Simulation summary

Calculations on SiTeS in P21/c with DD-RSH-CAM with spin-orbit coupling yield a calculated energy band gap of 2.56 eV.
Calculations on CoMg4LiF12 in P21/m with hybrid DFT (HSE06) yield a calculated energy band gap of 5.31 eV.
Calculations on CsCl-type RuSi in Pm-3m with hybrid DFT (HSE06) yield a calculated energy band gap of 0.00 eV. Experimentally, RuSi (P213) has a band gap of 0.31 eV (activated resistivity).
With hybrid DFT (HSE06), we obtain for Cr12InLu7O48 in C2 a calculated energy band gap of 3.33 eV.
With DD-RSH-CAM with spin-orbit coupling, we obtain for Nb5Sr2LiO10 in Cmc21 a calculated energy band gap of 2.20 eV.
With hybrid DFT (HSE06), we obtain for SbPS3 in P21/c a calculated energy band gap of 2.57 eV.
With G0W0 with spin-orbit coupling, we obtain for Na2Ba3HgPo2Te2 in R-3m a calculated energy band gap of 2.12 eV.
With hybrid DFT (HSE06), we obtain for Na2Si4O9 in Ccc2 a calculated energy band gap of 6.58 eV.
With DFT (r2SCAN), we obtain for ordered Cs0.5Rb0.5BaHfTaO6 in Cmcm a calculated energy band gap of 1.76 eV.
Calculations on MgAgPS4 in Pna21 with hybrid DFT (HSE06) yield a calculated energy band gap of 3.11 eV.
Calculations on Y3La2Ge3 in P63/mcm with DFT (r2SCAN) yield a calculated energy band gap of 0.00 eV.
Calculations on Rh3YO6 in C2/m with DFT (r2SCAN) yield a calculated energy band gap of 1.85 eV.
Calculations on double perovskite IrZnSr2O6 in P21/c with hybrid DFT (HSE06) yield a calculated energy band gap of 1.77 eV.
With hybrid DFT (HSE06), we obtain for NbGaBa2O6 in P63/mmc a calculated energy band gap of 3.41 eV.
With hybrid DFT (HSE06), we obtain for AgGaP2S6 in P-31c a calculated energy band gap of 1.98 eV.
Calculations on ordered LiSrSb0.75As0.25 in Pmn21 with hybrid DFT (HSE06) yield a calculated energy band gap of 1.29 eV.
Calculations on Na3PoF in Pm-3m with hybrid DFT (HSE06) yield a calculated energy band gap of 2.26 eV.
Calculations on TcO3F (pertechnetyl fluoride) in P21/c with hybrid DFT (HSE06) yield a calculated energy band gap of 3.88 eV.
With hybrid DFT (HSE06), we obtain for ScBe4C2N in R3m a calculated energy band gap of 1.27 eV.
Calculations on In3Ir3As4 in Im-3m with hybrid DFT (HSE06) yield a calculated energy band gap of 0.00 eV.
With hybrid DFT (HSE06), we obtain for LiAsO3 (lithium metaarsenate) in R3c a calculated energy band gap of 3.53 eV.
With r²SCAN+U, we obtain for ThNi2O4 in P4/nmm a calculated energy band gap of 2.12 eV.
Calculations on Zr6Y6N11 in C2/m with DFT (r2SCAN) yield a calculated energy band gap of 0.00 eV.
With hybrid DFT (HSE06), we obtain for Al3BeZn5LiAs2S8 in P1 a calculated energy band gap of 3.43 eV.
With DD-r²SCANH with spin-orbit coupling, we obtain for LiSbO3 (lithium antimonate) in R-3 a calculated energy band gap of 6.50 eV.
With hybrid DFT (HSE06), we obtain for ordered Ba0.5Ca5.5Si2Se5 in P21/m a calculated energy band gap of 1.21 eV.
With hybrid DFT (HSE06), we obtain for IrSbS3 in Pnma a calculated energy band gap of 1.11 eV.
With hybrid DFT (HSE06), we obtain for CuKTeO5 in P21/m a calculated energy band gap of 2.47 eV.
Calculations on nordenskiöldine (CaSnB2O6) with hybrid DFT (HSE06) yield a calculated energy band gap of 5.88 eV.
With hybrid DFT (HSE06), we obtain for SnSr7N6 in Pbcn a calculated energy band gap of 1.95 eV.
With r²SCAN+rVV10, we obtain for TiLi3NaTeSe3 in P212121 a calculated energy band gap of 2.05 eV.
Calculations on Sn2Sr5P6 in Pbam with hybrid DFT (HSE06) yield a calculated energy band gap of 1.01 eV.